{"compound": "Bi2Ni2ZrMg", "space_group": "Fdd2, No. 43", "method": "HSE06", "calculated width of the largest electronic gap close to E_F [eV]": 0.320, "calculated gap between the highest occupied and lowest unoccupied levels [eV]": 0.320}
{"compound": "elemental selenium", "space_group": "P212121, No. 19", "system": "neutral lattice vacancy (site 2 of 4), 32-atom supercell", "method": "PBEsol+D3", "calculated width of the largest electronic gap close to E_F [eV]": 1.266, "calculated gap between the highest occupied and lowest unoccupied levels [eV]": 1.266, "experimental value": "undoped Se (trigonal): band gap = 1.8 eV (300 K, direct)"}
{"compound": "double perovskite FeCa2SbO6", "method": "r2SCAN+rVV10", "remark": "not the ground state", "calculated width of the largest electronic gap close to E_F [eV]": 1.514, "calculated gap between the highest occupied and lowest unoccupied levels [eV]": 1.514}
{"compound": "SrMoF6", "space_group": "P312", "method": "HSE06", "remark": "doubtful", "calculated width of the largest electronic gap close to E_F [eV]": 2.277}
{"compound": "BaHgSnS4", "space_group": "Ama2", "method": "TASK", "calculated width of the largest electronic gap close to E_F [eV]": 3.017, "calculated gap between the highest occupied and lowest unoccupied levels [eV]": 3.017, "experimental value": "band gap = 2.77 eV (powder)"}
{"compound": "BiMgO3", "space_group": "R3, No. 146", "system": "Sc-for-Mg substitution (site 2 of 2), 1/8 substitution", "method": "HSE06", "remark": "doubtful", "calculated width of the largest electronic gap close to E_F [eV]": 1.689}
{"compound": "SnAgBaNaS4", "space_group": "I-4, No. 82", "system": "neutral vacant Ba site, 32-atom supercell", "method": "revTPSS", "calculated width of the largest electronic gap close to E_F [eV]": 1.560, "calculated gap between the highest occupied and lowest unoccupied levels [eV]": 0.000}
{"compound": "rock-salt baria", "method": "DD-r2SCANH", "calculated width of the largest electronic gap close to E_F [eV]": 4.154, "calculated gap between the highest occupied and lowest unoccupied levels [eV]": 4.154, "experimental value": "band gap = 4.0 eV (rocksalt)"}
{"compound": "OsYRa2O6", "space_group": "I4/mmm, No. 139", "method": "HSE06", "remark": "not the ground state", "calculated width of the largest electronic gap close to E_F [eV]": 1.816, "calculated gap between the highest occupied and lowest unoccupied levels [eV]": 1.816, "maximum local spin moment [Bohr magnetons]": 2.180}
{"compound": "cubic pyrochlore calcium pyrotantalate", "system": "Au-for-Ta substitution, 1/8 substitution", "method": "HSE06", "calculated width of the largest electronic gap close to E_F [eV]": 1.611, "calculated gap between the highest occupied and lowest unoccupied levels [eV]": 1.299}
{"compound": "Ga2Se2Te", "space_group": "I41md, No. 109", "system": "Ge-for-Se substitution, 1/16 substitution", "method": "HSE06", "calculated width of the largest electronic gap close to E_F [eV]": 2.460, "calculated gap between the highest occupied and lowest unoccupied levels [eV]": 2.460}
{"compound": "Ba2Se3S", "space_group": "P1", "system": "P substituting for Se (site 2 of 3), 1 in 18", "method": "HSE06", "calculated width of the largest electronic gap close to E_F [eV]": 1.248, "calculated gap between the highest occupied and lowest unoccupied levels [eV]": 1.248, "cell spin magnetic moment [Bohr magnetons]": 1, "maximum local spin moment [Bohr magnetons]": 0.305}